Computed values

We ran an estimate of Ce³⁺'s light (r2SCAN+U ΔSCF and a learned potential's force constants) on cesium sodium gadolinium iodide (Cs2NaGdI6) [Fm-3m] and found that its Ce(III) luminescence Stokes shift (est.) is 0.08 eV and its estimated PL linewidth of each Ce(III) doublet component at room temperature is 111 meV.
When sodium yttrium selenide (NaYSe2) [Pmmn] is calculated with an estimate of Ce³⁺'s light (PBEsol ΔSCF and a learned potential's force constants), the Ce(III) luminescence Stokes shift (est.) is 0.29 eV and the estimated PL linewidth of each Ce(III) doublet component at room temperature is 208 meV.
When O3SeSr [P2_1/m] is calculated with an estimate of Ce³⁺'s light (r2SCAN+U ΔSCF and a learned potential's force constants), the Ce(III) luminescence Stokes shift (est.) is 0.47 eV and the estimated PL linewidth of each Ce(III) doublet component at room temperature is 271 meV.
We ran an estimate of Ce³⁺'s light (PBEsol ΔSCF and a learned potential's force constants) on barium hafnium oxide (Ba4HfO6) [R-3c] and found that its Ce(III) luminescence Stokes shift (est.) is 0.32 eV and its estimated PL linewidth of each Ce(III) doublet component at room temperature is 232 meV.
We ran an estimate of Ce³⁺'s light (r2SCAN+U ΔSCF and a learned potential's force constants) on CaLa4Si3O13 [P63] and found that its Ce(III) luminescence Stokes shift (est.) is 0.29 eV and its estimated PL linewidth of each Ce(III) doublet component at room temperature is 221 meV.
When langasite-type Ga3O14Si2Sr3Ta is calculated with an estimate of Ce³⁺'s light (PBEsol ΔSCF and a learned potential's force constants), the Ce(III) luminescence Stokes shift (est.) is 0.28 eV and the estimated PL linewidth of each Ce(III) doublet component at room temperature is 213 meV.
We ran an estimate of Ce³⁺'s light (PBEsol ΔSCF and a learned potential's force constants) on BaGeS4Zn [I222] and found that its Ce(III) luminescence Stokes shift (est.) is 0.28 eV and its estimated PL linewidth of each Ce(III) doublet component at room temperature is 207 meV.
When F6SiSr [R-3] is calculated with an estimate of Ce³⁺'s light (r2SCAN+U ΔSCF and a learned potential's force constants), the Ce(III) luminescence Stokes shift (est.) is 0.20 eV and the estimated PL linewidth of each Ce(III) doublet component at room temperature is 177 meV.
When elpasolite Cl6Cs2LiY [Fm-3m] is calculated with an estimate of Ce³⁺'s light (r2SCAN+U ΔSCF and a learned potential's force constants), the Ce(III) luminescence Stokes shift (est.) is 0.11 eV and the estimated PL linewidth of each Ce(III) doublet component at room temperature is 134 meV.
When Ca4F5N [Immm] (site: Ca1) is calculated with an estimate of Ce³⁺'s light (r2SCAN+U ΔSCF and a learned potential's force constants), the Ce(III) luminescence Stokes shift (est.) is 0.52 eV and the estimated PL linewidth of each Ce(III) doublet component at room temperature is 294 meV.
When strontium lanthanum oxide (Sr2La2O5) [Cmce] is calculated with an estimate of Ce³⁺'s light (r2SCAN+U ΔSCF and a learned potential's force constants), the Ce(III) luminescence Stokes shift (est.) is 0.30 eV and the estimated PL linewidth of each Ce(III) doublet component at room temperature is 230 meV.
We ran an estimate of Ce³⁺'s light (r2SCAN+U ΔSCF and a learned potential's force constants) on Al2Ca4O11Si2 [C2] and found that its Ce(III) luminescence Stokes shift (est.) is 0.50 eV and its estimated PL linewidth of each Ce(III) doublet component at room temperature is 281 meV.
We ran an estimate of Ce³⁺'s light (r2SCAN+U ΔSCF and a learned potential's force constants) on Ba3CF7O3Sc [Cmcm] and found that its Ce(III) luminescence Stokes shift (est.) is 0.22 eV and its estimated PL linewidth of each Ce(III) doublet component at room temperature is 190 meV.
We ran an estimate of Ce³⁺'s light (r2SCAN+U ΔSCF and a learned potential's force constants) on strontium aluminum oxide (SrAl2O4) [R-3m] and found that its Ce(III) luminescence Stokes shift (est.) is 0.31 eV and its estimated PL linewidth of each Ce(III) doublet component at room temperature is 233 meV.
When BaBeO4Si [Cm] is calculated with an estimate of Ce³⁺'s light (r2SCAN+U ΔSCF and a learned potential's force constants), the Ce(III) luminescence Stokes shift (est.) is 0.32 eV and the estimated PL linewidth of each Ce(III) doublet component at room temperature is 223 meV.
When strontium lanthanum aluminum oxide (SrLaAlO4) [P2_12_12_1] is calculated with an estimate of Ce³⁺'s light (r2SCAN+U ΔSCF and a learned potential's force constants), the Ce(III) luminescence Stokes shift (est.) is 0.34 eV and the estimated PL linewidth of each Ce(III) doublet component at room temperature is 231 meV.
We ran an estimate of Ce³⁺'s light (r2SCAN+U ΔSCF and a learned potential's force constants) on AlO5SiY [Pbam] and found that its Ce(III) luminescence Stokes shift (est.) is 0.21 eV and its estimated PL linewidth of each Ce(III) doublet component at room temperature is 203 meV.
We ran an estimate of Ce³⁺'s light (r2SCAN+U ΔSCF and a learned potential's force constants) on calcite CaCO3 [R-3c] and found that its Ce(III) luminescence Stokes shift (est.) is 0.28 eV and its estimated PL linewidth of each Ce(III) doublet component at room temperature is 213 meV.
When potassium gadolinium iodide (K3GdI6) [C2] is calculated with an estimate of Ce³⁺'s light (r2SCAN+U ΔSCF and a learned potential's force constants), the Ce(III) luminescence Stokes shift (est.) is 0.08 eV and the estimated PL linewidth of each Ce(III) doublet component at room temperature is 111 meV.
We ran an estimate of Ce³⁺'s light (r2SCAN+U ΔSCF and a learned potential's force constants) on walstromite (BaCa2O9Si3) and found that its Ce(III) luminescence Stokes shift (est.) is 0.20 eV and its estimated PL linewidth of each Ce(III) doublet component at room temperature is 186 meV.
When LaO6SbSr2 [P2_1/c] is calculated with an estimate of Ce³⁺'s light (r2SCAN+U ΔSCF and a learned potential's force constants), the Ce(III) luminescence Stokes shift (est.) is 0.26 eV and the estimated PL linewidth of each Ce(III) doublet component at room temperature is 235 meV.
We ran an estimate of Ce³⁺'s light (r2SCAN+U ΔSCF and a learned potential's force constants) on strontium lanthanum gallium oxide (SrLaGaO4) [P2_12_12_1] and found that its Ce(III) luminescence Stokes shift (est.) is 0.40 eV and its estimated PL linewidth of each Ce(III) doublet component at room temperature is 253 meV.
When Gd2SCl4 [C2/c] is calculated with an estimate of Ce³⁺'s light (PBEsol ΔSCF and a learned potential's force constants), the Ce(III) luminescence Stokes shift (est.) is 0.16 eV and the estimated PL linewidth of each Ce(III) doublet component at room temperature is 159 meV.
When Br4GdI2Na3 [P2_1/c] is calculated with an estimate of Ce³⁺'s light (r2SCAN+U ΔSCF and a learned potential's force constants), the Ce(III) luminescence Stokes shift (est.) is 0.09 eV and the estimated PL linewidth of each Ce(III) doublet component at room temperature is 113 meV.